Relaxed structures from a DFT study of Ir on W's site in WS2 (P63/mmc)

They can include metastable forms and reference structures, such as a clean host or a free molecule. Learned potentials proposed many of the starting structures, and made any amorphous part.

A periodic cell (IrS36W17, charge -1, net moment 2 μB), relaxed in DD-RSH-CAM:
54
Lattice="9.5115 0 0 4.7557 8.2372 0 0 0 12.4942" pbc="T T T"
S 1.749 0.819 1.463
S 7.769 0.847 1.459
S 4.757 0.873 1.545
S 3.134 3.674 1.618
S 6.365 3.686 1.617
S 7.972 6.33 1.586
S 11.056 6.333 1.587
S 4.76 6.38 1.561
S 9.499 3.506 1.808
Ir 9.514 1.319 2.861
W 3.22 1.814 3.107
W 6.272 1.828 3.104
W 4.746 4.576 3.139
W 6.403 7.298 3.083
W 9.512 7.297 3.143
W 12.628 7.309 3.082
W 7.915 4.6 3.239
W 11.078 4.598 3.233
S 1.587 0.944 4.572
S 7.937 0.972 4.557
S 4.756 6.442 4.641
S 4.757 0.892 4.69
S 3.178 3.642 4.699
S 6.315 3.646 4.705
S 7.914 6.462 4.719
S 11.122 6.463 4.709
S 9.502 3.873 4.881
S 3.168 1.825 7.817
S 6.341 1.825 7.817
S 9.51 1.824 7.817
S 4.754 4.573 7.816
S 7.923 4.571 7.816
S 11.095 4.571 7.815
S 6.338 7.319 7.818
S 9.511 7.317 7.817
S 12.681 7.319 7.817
W 1.588 0.915 9.371
W 4.759 0.914 9.368
W 7.93 0.915 9.371
W 3.173 3.661 9.368
W 6.343 3.661 9.369
W 9.514 3.66 9.365
W 4.758 6.405 9.368
W 7.929 6.403 9.367
W 11.1 6.404 9.367
S 3.171 1.827 10.918
S 6.338 1.827 10.918
S 9.51 1.827 10.923
S 4.753 4.571 10.92
S 7.927 4.569 10.92
S 11.093 4.569 10.92
S 6.341 7.313 10.918
S 9.51 7.314 10.917
S 12.679 7.314 10.919

A periodic cell (IrS36W17, charge +1, net moment 2 μB), relaxed in DD-RSH-CAM:
54
Lattice="9.5115 0 0 4.7557 8.2372 0 0 0 12.4942" pbc="T T T"
S 7.951 6.428 1.545
S 4.761 0.916 1.556
S 7.931 0.891 1.59
S 1.518 0.957 1.649
S 3.201 3.669 1.572
S 6.386 3.655 1.574
S 9.541 3.709 1.584
S 4.775 6.39 1.568
S 11.097 6.423 1.552
W 3.219 1.842 3.123
W 6.333 1.81 3.123
Ir 9.402 1.919 3.122
W 4.789 4.562 3.123
W 7.954 4.625 3.123
W 11.149 4.622 3.123
W 6.366 7.269 3.123
W 9.515 7.332 3.123
W 12.681 7.264 3.122
S 1.519 0.956 4.599
S 4.761 0.915 4.691
S 7.932 0.89 4.656
S 3.201 3.669 4.673
S 6.386 3.655 4.672
S 9.542 3.708 4.661
S 4.775 6.389 4.677
S 7.951 6.428 4.701
S 11.099 6.423 4.693
S 3.184 1.835 7.819
S 6.356 1.835 7.82
S 9.526 1.836 7.82
S 4.771 4.581 7.821
S 7.941 4.582 7.82
S 11.112 4.582 7.82
S 6.356 7.329 7.82
S 9.526 7.328 7.821
S 12.697 7.327 7.82
W 1.604 0.926 9.37
W 4.775 0.926 9.37
W 7.946 0.926 9.37
W 3.191 3.671 9.37
W 6.361 3.671 9.37
W 9.531 3.671 9.37
W 4.776 6.417 9.37
W 7.945 6.418 9.37
W 11.117 6.417 9.37
S 3.184 1.836 10.921
S 6.356 1.835 10.921
S 9.526 1.836 10.92
S 4.771 4.581 10.919
S 7.941 4.582 10.919
S 11.112 4.582 10.919
S 6.355 7.329 10.921
S 9.527 7.327 10.919
S 12.697 7.327 10.92

A periodic cell (IrS36W17, charge +1), relaxed in DD-RSH-CAM:
54
Lattice="9.5115 0 0 4.7557 8.2372 0 0 0 12.4942" pbc="T T T"
S 9.526 3.813 1.534
S 7.936 6.444 1.543
S 11.105 6.454 1.546
S 4.762 0.93 1.571
S 3.156 3.636 1.58
S 6.386 3.632 1.58
S 4.771 6.315 1.55
S 1.484 0.917 1.651
S 8.064 0.918 1.661
W 3.164 1.806 3.124
W 6.359 1.805 3.123
Ir 9.53 2.109 3.123
W 4.768 4.527 3.123
W 7.956 4.647 3.123
W 11.086 4.641 3.122
W 6.306 7.202 3.123
W 12.729 7.209 3.122
W 9.515 7.351 3.123
S 1.485 0.917 4.596
S 8.064 0.916 4.584
S 4.763 0.93 4.675
S 3.156 3.636 4.666
S 6.387 3.632 4.666
S 9.527 3.813 4.711
S 4.771 6.315 4.694
S 7.936 6.444 4.702
S 11.107 6.453 4.698
S 3.181 1.831 7.82
S 6.354 1.83 7.82
S 9.523 1.834 7.822
S 4.768 4.574 7.822
S 7.937 4.579 7.822
S 11.11 4.579 7.822
S 6.352 7.326 7.821
S 9.524 7.326 7.822
S 12.696 7.325 7.821
W 1.601 0.923 9.371
W 4.773 0.923 9.37
W 7.944 0.922 9.37
W 3.188 3.665 9.37
W 6.358 3.665 9.37
W 9.528 3.669 9.37
W 4.774 6.412 9.37
W 7.943 6.415 9.37
W 11.115 6.415 9.37
S 3.182 1.831 10.921
S 6.354 1.83 10.921
S 9.523 1.834 10.919
S 4.768 4.574 10.919
S 7.937 4.579 10.918
S 11.11 4.579 10.918
S 6.352 7.325 10.919
S 9.525 7.325 10.918
S 12.696 7.324 10.919

A periodic cell (IrS36W17, net moment 3 μB), relaxed in DD-RSH-CAM with forces of up to 0.13 eV/Å left:
54
Lattice="9.5115 0 0 4.7557 8.2372 0 0 0 12.4942" pbc="T T T"
S 1.677 0.872 1.548
S 4.756 0.88 1.555
S 7.845 0.893 1.551
S 3.164 3.666 1.587
S 6.334 3.672 1.585
S 4.759 6.416 1.577
S 7.949 6.378 1.559
S 11.081 6.375 1.567
S 9.499 3.581 1.664
Ir 9.512 1.478 3.055
W 3.218 1.824 3.121
W 6.278 1.833 3.12
W 4.747 4.584 3.129
W 6.393 7.305 3.116
W 9.51 7.292 3.129
W 12.638 7.314 3.116
W 7.896 4.595 3.153
W 11.099 4.586 3.15
S 7.884 0.926 4.646
S 1.641 0.903 4.656
S 4.757 0.885 4.691
S 3.174 3.658 4.679
S 6.322 3.662 4.683
S 9.498 3.675 4.694
S 4.758 6.431 4.664
S 7.935 6.411 4.706
S 11.097 6.407 4.694
S 3.169 1.822 7.819
S 6.34 1.823 7.819
S 9.51 1.821 7.818
S 4.754 4.569 7.818
S 7.925 4.567 7.817
S 11.094 4.567 7.817
S 6.339 7.314 7.819
S 9.51 7.314 7.819
S 12.68 7.314 7.818
W 1.588 0.911 9.37
W 4.759 0.912 9.368
W 7.93 0.911 9.369
W 3.173 3.658 9.368
W 6.344 3.658 9.368
W 9.514 3.656 9.368
W 4.758 6.403 9.369
W 7.929 6.401 9.368
W 11.1 6.401 9.368
S 3.17 1.823 10.918
S 6.339 1.823 10.919
S 9.51 1.822 10.92
S 4.754 4.568 10.919
S 7.926 4.566 10.919
S 11.093 4.566 10.92
S 6.34 7.312 10.919
S 9.51 7.312 10.918
S 12.68 7.313 10.919

A periodic cell (IrS36W17, atomic moments summing to 0.9 μB), relaxed in r2SCAN+rVV10 with forces of up to 0.16 eV/Å left:
54
Lattice="9.5115 0 0 4.7557 8.2372 0 0 0 12.4942" pbc="T T T"
S 9.537 3.884 1.411
S 1.647 0.855 1.49
S 7.945 6.431 1.538
S 4.81 0.934 1.592
S 6.387 3.604 1.61
S 3.218 3.678 1.55
S 4.746 6.396 1.605
S 11.145 6.5 1.576
S 8.048 0.951 1.762
Ir 9.805 2.138 2.874
W 3.157 1.811 3.091
W 4.785 4.554 3.144
W 7.971 4.617 3.105
W 11.097 4.635 3.077
W 6.356 7.256 3.124
W 9.509 7.336 3.133
W 6.355 1.775 3.229
W 12.678 7.289 3.229
S 1.474 0.912 4.573
S 9.533 3.687 4.611
S 4.685 0.919 4.699
S 6.402 3.645 4.703
S 3.163 3.654 4.657
S 4.787 6.373 4.723
S 7.944 6.407 4.696
S 11.064 6.38 4.71
S 7.734 0.776 4.905
S 3.172 1.828 7.807
S 6.344 1.829 7.808
S 9.517 1.831 7.811
S 4.76 4.573 7.808
S 7.933 4.574 7.809
S 11.1 4.575 7.808
S 6.345 7.324 7.808
S 9.516 7.322 7.807
S 12.688 7.319 7.809
W 1.596 0.921 9.371
W 4.767 0.92 9.367
W 7.938 0.919 9.366
W 3.183 3.664 9.366
W 6.352 3.663 9.368
W 9.524 3.665 9.371
W 4.768 6.41 9.368
W 7.938 6.412 9.366
W 11.11 6.412 9.366
S 3.177 1.83 10.928
S 6.346 1.827 10.929
S 9.513 1.829 10.931
S 4.761 4.574 10.927
S 7.927 4.577 10.925
S 11.106 4.578 10.925
S 6.345 7.319 10.926
S 9.516 7.321 10.926
S 12.687 7.322 10.928
